Calculated properties

According to optB86b-vdW, ordered AlP<sub>0.2</sub>As<sub>0.6</sub>Sb<sub>0.2</sub> (space group Imm2) has a calculated smallest direct gap of 1.147 eV.
At the DD-RSH-CAM level, Al<sub>2</sub>BP<sub>3</sub> (space group I-4m2) (+4.5% shear strain between [110] and [001]) shows a calculated smallest direct gap of 1.840 eV.
At the MGGAC level, BiBaNa (space group F-43m) shows a calculated smallest direct gap of 1.997 eV.
According to HSE, AgK<sub>2</sub>F<sub>3</sub> (space group Immm) has a calculated smallest direct gap of 4.247 eV.
At the GGA-PBEsol level, BeO (space group P4<sub>2</sub>/mnm) (+2% uniaxial strain along [110]) shows a calculated smallest direct gap of 6.989 eV. Experiment gives unstrained BeO (P63mc) a band gap of 10.6 eV.
According to evGW0@PBEsol, AlB2N3 (space group Cmc21) (at 4 GPa) has a calculated smallest direct gap of 6.485 eV.
At the HSE level, SnZnCuAgTe<sub>4</sub> (space group I-4) shows a calculated smallest direct gap of 0.420 eV.
According to B1WC, BaAs<sub>2</sub>B<sub>2</sub>O<sub>7</sub> (space group R32) (on the lattice of BaSb2B2O7) has a calculated smallest direct gap of 5.457 eV.
At the HSE level, ZrTl<sub>2</sub>Cl<sub>4</sub>IBr (space group Cm) (+4.5% biaxial strain in the (001) plane) shows a calculated smallest direct gap of 3.642 eV.
At the B1WC level, ordered Sn<sub>0.125</sub>Si<sub>0.875</sub> (space group Pm) (remark: doubtful) shows a calculated smallest direct gap of 0.723 eV.
According to HSE, InGa3PSb3 (space group P3m1) (-3% uniaxial strain along [1-100]) (remark: doubtful) has a calculated smallest direct gap of 0.336 eV.
At the HSE level, BeK<sub>2</sub>Rb<sub>2</sub>AsP (space group R3m) shows a calculated smallest direct gap of 1.575 eV.
At the DD-r2SCANH level, ordered Mg<sub>0.2</sub>Hg<sub>0.4</sub>Zn<sub>0.4</sub>Se (space group I-4m2) shows a calculated smallest direct gap of 1.276 eV.
At the HSE level, B1 ZnO (+1.8% shear strain between [110] and [001]) shows a calculated smallest direct gap of 3.792 eV. Experiment gives unstrained ZnO (P63mc) a band gap of 3.2 eV (bulk).
At the optB88-vdW level, ZnTeO4 (space group P2/c) (at 8 GPa) shows a calculated smallest direct gap of 1.561 eV.
According to r2SCANh, Lu<sub>3</sub>LaO<sub>6</sub> (space group Pmn2<sub>1</sub>) (+2% biaxial strain in the (100) plane) has a calculated smallest direct gap of 3.798 eV.
According to HSE, SrCaO2 (space group I41/amd) (+1.5% uniaxial strain along [110]) has a calculated smallest direct gap of 4.977 eV.
According to HSE, alpha-MgLiP has a calculated smallest direct gap of 3.330 eV.
At the PBEsol+D3(BJ) level, BN (space group F-43m) shows a calculated smallest direct gap of 8.738 eV. As measured, BN (hexagonal (layered), P63/mmc) has a smallest direct gap of 6.42 eV (film, 300 K, photocurrent excitation spectroscopy).
According to GLLB-SC, cuprite (Cu<sub>2</sub>O) (+0.75% uniaxial strain along [111]) has a calculated smallest direct gap of 1.094 eV. Experiment gives unstrained Cu2O (Pn-3m) a band gap of 2.17 eV (0 K, direct).
According to MVS, rock-salt NaCl (+2.4% biaxial strain in the (110) plane, other dimensions held) has a calculated smallest direct gap of 6.456 eV. Experiment gives unstrained NaCl (rock salt, Fm-3m) a band gap of 8.75 eV (mostly low-temperature values).
According to HSE, BeTe (space group P42/mnm) (-2% uniaxial strain along [110]) has a calculated smallest direct gap of 2.708 eV. As measured, unstrained BeTe (F-43m) has a smallest direct gap of 4.1 eV (298 K).
At the r²SCAN level, B<sub>5</sub>Bi<sub>2</sub>As<sub>2</sub>Sb (space group R3m) shows a calculated smallest direct gap of 0.532 eV.
At the HSE level, SnZnSb<sub>2</sub> (space group I-42d) shows a calculated smallest direct gap of 0.491 eV. Experiment gives SnZnSb2 (I-42d) a band gap of 0.4 eV.